crystal	space group	case	theory	result	experiment
monoclinic In₅AlP₄As₂	Cm, #8	-	HSE	calculated largest eigenvalue gap in the neighborhood of the Fermi level 1.566 eV; calculated HOMO-LUMO energy gap ΔE_HL 1.566 eV	-
orthorhombic WMo₃Se₈	Pmm2, #25	neutral Se_Mo (site 2 of 3), supercell of 24 atoms	HSE	calculated largest eigenvalue gap in the neighborhood of the Fermi level 0.445 eV; calculated HOMO-LUMO energy gap ΔE_HL 0.000 eV	-
orthorhombic HfSn₂SiO₈	Cmm2, #35	-	GGA-PBE	calculated largest eigenvalue gap in the neighborhood of the Fermi level 1.510 eV; calculated HOMO-LUMO energy gap ΔE_HL 1.510 eV	-
rhombohedral InAlS₃	R3̄, #148	-	r²SCAN0	calculated largest eigenvalue gap in the neighborhood of the Fermi level 3.713 eV; calculated HOMO-LUMO energy gap ΔE_HL 3.713 eV	-
orthorhombic PbTiO₃	Cmm2, #35	P_O (2-fold site), biaxial ε_∥ = -2.4% on (110), doping level 1/24	LDA	calculated largest eigenvalue gap in the neighborhood of the Fermi level 0.410 eV; calculated HOMO-LUMO energy gap ΔE_HL 0.055 eV	-
rhombohedral Sb₂SSeTe	R3m, #160	-	HSE06@PBE	calculated largest eigenvalue gap in the neighborhood of the Fermi level 0.280 eV; calculated HOMO-LUMO energy gap ΔE_HL 0.280 eV	-
monoclinic Mg₅Zn₂O₇	C2/m, #12	-	HSE06@PBE	calculated largest eigenvalue gap in the neighborhood of the Fermi level 4.807 eV; calculated HOMO-LUMO energy gap ΔE_HL 4.807 eV	-
monoclinic YNbO₄	P2₁, #4	neutral v_Nb, supercell of 24 atoms	HSE06@PBE	calculated largest eigenvalue gap in the neighborhood of the Fermi level 2.172 eV; calculated HOMO-LUMO energy gap ΔE_HL 1.923 eV; net spin magnetization integrated over the cell 1 μB; max. atomic spin moment m_s 0.374 μB	undoped YNbO4 (C2/c): band gap = 4.4 eV (transmittance)
Pt₃SSe₅	-	2D form	HSE	calculated largest eigenvalue gap in the neighborhood of the Fermi level 2.099 eV; calculated HOMO-LUMO energy gap ΔE_HL 2.099 eV	-
tetragonal CaFCl	P4/nmm, #129	O_F, doped with 25% oxygen and biaxially strained by +0.75% in the (001) plane	LDA	calculated largest eigenvalue gap in the neighborhood of the Fermi level 5.036 eV; calculated HOMO-LUMO energy gap ΔE_HL 0.000 eV	-
SbSBr	Pnma	neutral Sb vacancy, 24-atom cell	r²SCAN+rVV10	calculated largest eigenvalue gap in the neighborhood of the Fermi level 0.783 eV; calculated HOMO-LUMO energy gap ΔE_HL 0.457 eV	undoped SbSBr (Pnma): optical gap = 2.22 eV (optical absorption)
beta′-MoO₃	-	N_O (site 6 of 6), 1/24 substitution	r²SCAN	calculated largest eigenvalue gap in the neighborhood of the Fermi level 0.785 eV; calculated HOMO-LUMO energy gap ΔE_HL 0.785 eV	undoped MoO3 (orthorhombic, Pnma): band gap = 3.03 eV (powder, UV-vis diffuse reflectance)
cubic MgZn₃O₄	Pm3̄m, #221	Sb_Zn, 1/12 substitution	LDA (VWN)	calculated largest eigenvalue gap in the neighborhood of the Fermi level 0.354 eV; calculated HOMO-LUMO energy gap ΔE_HL 0.000 eV	MgZn3O4 (alloy, P63mc): band gap = 3.83 eV (film, optical absorption)
rhombohedral GeBiSbTe₄	R3m, #160	neutral Sb_Bi, supercell of 28 atoms	rev-vdW-DF2	calculated largest eigenvalue gap in the neighborhood of the Fermi level 0.248 eV; calculated HOMO-LUMO energy gap ΔE_HL 0.248 eV	undoped GeBiSbTe4 (trigonal, R-3m): band gap = 0.2 eV
tetragonal InGaB₂N₄	I4̄, #82	neutral v_B (site 2 of 2), supercell of 32 atoms	HSE06@PBE	calculated largest eigenvalue gap in the neighborhood of the Fermi level 1.476 eV; calculated HOMO-LUMO energy gap ΔE_HL 1.254 eV; net spin magnetization integrated over the cell 3 μB; max. atomic spin moment m_s 0.226 μB	-
ScSbSeTe₂	-	2D form	HSEsol	calculated largest eigenvalue gap in the neighborhood of the Fermi level 1.375 eV; calculated HOMO-LUMO energy gap ΔE_HL 1.375 eV	-